Formula; Symmetry; System; Functional; Volume per atom [Å3/atom]; observed
SiC; Cmmm; at 6 GPa; DFT (LDA); 13.5; SiC (R3m) at ambient pressure: volume 10.33 Å³/atom (diffraction)
Al3 In3 P2 Sb4; P3m1; at 3 GPa; hybrid DFT (HSE06); 27.6; -
S2 Se1 Te1 Zn4; R3m; -; Stillinger-Weber (force field); 22.9; -
Cd1 S3 Zn2; I-4m2; +0.75% biaxial strain in the (001) plane; DFT (r2SCAN); 21.5; -
N1 Zr2; P42/mnm; -; DFT (PBEsol); 15.7; -
Fe2Sb; P4/nmm; -; HSE03; 16.8; -
Na2YScSeS3; Pm; -; AM05; 21.9; -
Ba2 Br6 K1 Na1; R3; -0.75% biaxial strain in the (0001) plane; r²SCAN+SOC; 39.3; -